Calculated properties

Task: estimate the PBE result for NaWMoO₆ in F4̄3m.
Answer: magnetic moment 0.00 μ_B/atom

Q: What does r²SCAN give for ScW(BO3)2 in R-3?
A: The calculated density is 5.72 g/cm3, the signed distance to the hull of all other phases (positive above) is 173 meV/atom and the atomisation energy per atom is 6.72 eV/atom.

Q: What does r²SCAN give for YPdSi in Pmmn?
A: The magnetic moment is 0.00 μ_B/atom.

Task: estimate the r²SCAN result for LiEuF₃ in R3̄c.
Answer: ΔE_f -3.69 eV/atom

Q: What does r2SCAN+U+rVV10 give for FeNbI₆ in P1?
A: The calculated density is 5.23 g/cm3 and the signed distance to the hull of all other phases (positive above) is 21 meV/atom.

Task: estimate the HSE06 result for Mg₂HgF₆ in Pbcn.
Answer: computed band gap 4.69 eV

Q: What does r²SCAN give for RbMnSe2 in I-4m2?
A: The calculated density is 4.36 g/cm3, the signed distance to the hull of all other phases (positive above) is 132 meV/atom, the atomisation energy per atom is 3.23 eV/atom and the electronic density of states at the Fermi level N(E_F) is 0.43 per eV per atom.

Task: estimate the r²SCAN result for YAuSCl₂ in Pnma.
Answer: ΔE_f -1.78 eV/atom

Task: estimate the r²SCAN result for ordered Ga₀.₈Al₀.₂N in P6₃mc.
Answer: ΔE_f -0.84 eV/atom

Q: What does PBE give for K₂HfSe₃ in Cmc2₁?
A: The cell volume per atom is 33.4 Å3/atom.

Task: estimate the r2SCAN+U result for Ba2CaCuCr2F14 in C2/c.
Answer: cell volume per atom 13.5 Å3/atom
Measurements on it find a volume of 13.40 Å³/atom (diffraction).

Q: What does r2SCAN+rVV10 give for Bi2InTe3Cl3 in Cm?
A: The magnetic moment is 0.00 μ_B/atom.

Task: estimate the r2SCAN+rVV10 result for clinohedrite (CaZnSiO₄·H₂O).
Answer: magnetic moment 0.00 μ_B/atom

Q: What does r²SCAN give for Ba₂NiFeO₆ in P4/mmm?
A: The maximum local magnetic moment is 2.81 μ_B, the net magnetization is 0.49 T, the spin polarization ratio at the Fermi energy (absolute value) is 50 % and the ferromagnetic stabilization energy relative to the lowest competing magnetic order is 54.6 meV per magnetic atom.

Task: estimate the r2SCAN+rVV10 result for CaIrNbO₆ in P2₁.
Answer: ΔE_f -2.23 eV/atom

Q: What does r²SCAN give for Chevrel-phase SrMo₆S₈?
A: The maximum local magnetic moment is 0.16 μ_B and the spin polarization ratio at the Fermi energy (absolute value) is 18 %.

Q: What does r2SCAN+D4 give for Ti₂MoSbTe₆ in P3̄m1?
A: The magnetic moment is 0.00 μ_B/atom.

Q: What does r²SCAN give for NaInF₄ in P1?
A: The cell volume per atom is 11.1 Å3/atom.

Q: What does r2SCAN+rVV10 give for Na₂AgSb in Cmcm?
A: The shear modulus of elasticity is 17 GPa and the Young's modulus E is 43 GPa.

Task: estimate the r2SCAN+rVV10 result for Fe2VS4 in Cc.
Answer: maximum spin polarization of the current over all directions 0.0 %, maximum altermagnetic splitting ΔE_max 0.00 eV, mean altermagnetic spin-splitting energy ⟨ΔE⟩ 0.000 eV and energy of the lowest non-altermagnetic order relative to the lowest altermagnetic order -0.8 meV per magnetic atom

Task: estimate the r²SCAN result for Yb7As3 in P63mc.
Answer: calculated density 8.75 g/cm3, atomisation energy per atom 3.27 eV/atom and electronic density of states at the Fermi level N(E_F) 1.316 per eV per atom

Q: What does rev-vdW-DF2 give for InOH in Pmn21?
A: The ΔE_f is -0.89 eV/atom.

Q: What does r2SCAN+U give for clinopyroxene CaCoSi₂O₆?
A: The ΔE_f is -2.89 eV/atom.

Task: estimate the HSE06 result for AgCr₂Te₃I in Ima2.
Answer: electronic band gap at the HSE06 level 0.35 eV